First-principles data

| Crystal | Symmetry | Case | experiment | Theory | Remark | Result |
|---|---|---|---|---|---|---|
| Hg3SnSe2Br6 | C2/m | - | - | LDA | - | orientationally averaged effective hole mass (harmonic average) 0.944 m_0 |
| orthorhombic CoNi$_{7}$B$_{4}$ | #35 | - | - | optB86b-vdW | doubtful: it includes the strain energy of another functional's geometry | enthalpy of formation -0.29 eV per atom |
| hexagonal PtMo$_{2}$Se$_{2}$Te$_{4}$ | #187 | +1% biaxial strain in the (0001) plane | - | LDA | - | electronic DOS in a window of about ±0.2 eV centered on the Fermi energy 0.381 states/eV per atom |
| trigonal Sn$_{3}$Ge$_{2}$C$_{7}$ | #156 | - | - | PET-OMat-S (machine-learned potential) | - | cell volume per atom 13.5 Å^3/atom |
| K2Pd2CoS4 | Fmmm | spins alternating (100) planes | - | OFR2 | - | largest single-site spin moment (m$_{max}$) 0.992 Bohr magnetons |
| orthorhombic ordered Mg$_{0.2}$Hg$_{0.2}$Zn$_{0.6}$S | #44 | - | - | HSE06 | - | calculated electronic band gap 2.46 eV |
| orthorhombic PbHg$_{2}$STe$_{2}$ | #44 | - | - | r²SCAN | doubtful | m$_{e}$* 0.24 m_0 |
| MnTi2Se4 | C2/m | spins parallel | - | LDA (VWN) | - | magnetization M 0.50 μ_B/atom |
| AlGaP2Te4Se4 | P1 | +1% uniaxial strain along [100] | - | r²SCAN | - | E$_{strain}$ 0.422 meV atom⁻¹; uniaxial stress σ (positive in tension) 0.444 GPa |
| cubic VNi$_{7}$ | #225 | +3% biaxial strain in the (001) plane, other dimensions held | - | PET-OMat-S (machine-learned potential) | - | E$_{strain}$ 24.86 meV atom⁻¹; mean in-plane stress σ$_{∥}$ (positive = tensile) 11.33 GPa |
| Ag2Zn3In3 | R32 | - | - | PBEsol | - | calculated electronic band gap 0.00 eV |
| fcc Ni | - | - | saturation moment per atom = 0.606 μB (extrapolated to 0 K) | r²SCAN | - | magnetization M 0.74 μ_B/atom |
| tetragonal Sc$_{3}$Ag$_{2}$In | #123 | - | - | LDA | doubtful: it includes the strain energy of another functional's geometry | enthalpy of formation -0.40 eV per atom |
| orthorhombic CdSeO$_{4}$ | #63 | - | - | HISS | - | calculated electronic band gap 5.21 eV |
| tetragonal CaSnTi$_{2}$O$_{6}$ | #99 | - | - | r2SCAN0 | - | calculated electronic band gap 3.03 eV |
| trigonal V$_{2}$Ta$_{4}$C$_{3}$N$_{3}$ | #156 | - | - | r²SCAN | - | enthalpy of formation -0.78 eV per atom |
| orthorhombic AgSbF$_{4}$ | #31 | - | - | AM05 | doubtful: it includes the strain energy of another functional's geometry | enthalpy of formation -1.80 eV per atom |
| hexagonal Mo$_{2}$Cu$_{3}$Ni$_{3}$ | #187 | +3.6% shear strain between [0001] and [11-20] | - | WC | - | electronic DOS in a window of about ±0.2 eV centered on the Fermi energy 1.310 states/eV per atom |
| Sr2SeI2 | R-3m | on the lattice of Sr2TeI2 | - | DD-RSH-CAM | - | calculated minimum direct energy gap 5.230 eV |
| rhombohedral Sr$_{2}$NaO$_{2}$I | #166 | - | - | SevenNet-l3i5 (machine-learned potential) | - | lowest q = 0 optical phonon frequency ν$_{opt}$ (minus sign if imaginary) 37.02 1/cm |
| C4H12Cl2CoN20 | P4nc | - | volume = 10.23 Å³/atom (153 K, diffraction) | PBEsol | - | cell volume per atom 9.8 Å^3/atom |
| tetragonal Ru$_{8}$Ga | #139 | on the lattice of Cu8Ga | - | r²SCAN | - | C$_{33}$ 811.0 GPa; C$_{44}$ 330.9 GPa; VRH Poisson's ratio 0.306; longitudinal wave velocity of the polycrystalline aggregate 8.131 km s⁻¹; transverse acoustic velocity v$_{T}$ in polycrystalline form 4.297 km s⁻¹; Debye temperature derived from elastic moduli 629.0 K |
| rhombohedral ZnGa$_{2}$SnO$_{6}$ | #146 | - | - | LDA | doubtful: it includes the strain energy of another functional's geometry | enthalpy of formation -2.00 eV per atom |
| orthorhombic MgBe$_{3}$S$_{3}$Se | #25 | - | - | B3PW91 | - | calculated minimum direct energy gap 4.235 eV |